First-principles data

| formula | space group | case | functional | remark | theoretical energy gap [eV] | measured |
|---|---|---|---|---|---|---|
| In$_6$P$_3$As$_2$Sb | No. 115 | - | PBE | - | 0.00 | - |
| Al2PSb | P-4m2 | - | PW91 | - | 0.65 | - |
| CO$_2$ | No. 155 | - | PBEsol+D3(BJ) | - | 5.84 | - |
| Ba2ZrFeO6 | Fm-3m | at 12 GPa | PBE | - | 0.00 | - |
| W3ReS2Se6 | Pm | - | PBE+D3(BJ) | - | 0.00 | - |
| hexagonal close-packed Zn | - | +0.75% (11$\bar{2}$0) biaxial strain | vdW-DF | - | 0.00 | unstrained Zn (P63/mmc): band gap 0 eV (a metal, no gap) |
| WSiC$_2$ | No. 6 | - | PW91 | - | 0.00 | - |
| wurtzite Si$_{0.5}$Ge$_{0.5}$ | No. 186 | - | GW (G0W0 from PBEsol) | - | 0.88 | Si0.5Ge0.5 (alloy, amorphous): optical gap 1.43 eV (film, hydrogenated a-Si,Ge:H, about 50 at.% Ge, magnetron sputtered, Tauc plot) |
| BiSb$_3$SeTe$_5$ | - | freestanding sheet | HSEsol | - | 1.07 | - |
| TiNbGe$_2$ | No. 65 | - | LAK | - | 0.00 | - |
| anti-rutile Ti$_2$N | - | -0.8% (001) biaxial strain | r2SCAN | - | 0.00 | - |
| B2 ScRu | - | -1.5% (001) biaxial strain | PW91 | - | 0.00 | - |
| β′-AgZn | - | -2% (001) biaxial strain | r2SCAN | - | 0.00 | unstrained AgZn (phase not stated): band gap 0 eV (metallic, no gap) |
| ordered CuIn$_{0.75}$Al$_{0.25}$O$_2$ | No. 10 | ε_[001] = -0.5%, uniaxial | revTPSS | - | 0.58 | - |
| ordered NiGe$_{0.25}$Si$_{0.75}$ | No. 146 | ε$_{biax}$ = -1.5% in the (11$\bar{2}$0) plane, all other strains zero | PBEsol | - | 0.00 | - |
| OsAs$_2$ | No. 58 | lattice parameters set to CoAs$_2$ values | LAK | - | 0.46 | OsAs2 (Pnnm): optical gap 0.9 eV (at 300 K, by optical reflection, on a polycrystal) |
| PTeAsSe$_2$ | - | freestanding sheet, in-plane uniaxial ε = +1.5%, ⊥ shortest lattice translation | LAK | doubtful: the gap is so narrow that the bands may be crossed or inverted | 0.11 | - |
| In$_2$GaAl$_3$P$_6$ | No. 115 | ε$_{biax}$ = -3% in the (110) plane, all other strains zero | HSE06@PBE | - | 2.02 | - |
| AgIn | No. 123 | +1.2% (001) biaxial strain | revPBE+D3(BJ) | - | 0.00 | - |
| ordered GaTe$_{0.25}$Se$_{0.5}$S$_{0.25}$ | No. 156 | -2.4% (0001) biaxial strain | PBE+D3(BJ) | - | 0.44 | - |
| Ta5V3N8 | Fmm2 | +3.38% shear strain between [001] and [100] | r2SCAN | - | 0.00 | - |
| ordered Sn$_{1.5}$Si$_{1.5}$N$_4$ | No. 6 | -1.2% (010) biaxial strain | PBEsol | - | 1.54 | - |
| ordered AlTe$_{0.25}$Se$_{0.25}$S$_{0.5}$ | No. 156 | ε_[11$\bar{2}$0] = +1%, uniaxial | PBE+D3(BJ) | - | 0.33 | - |
| rock salt FeN | - | - | PBEsol | not the ground state | 0.00 | - |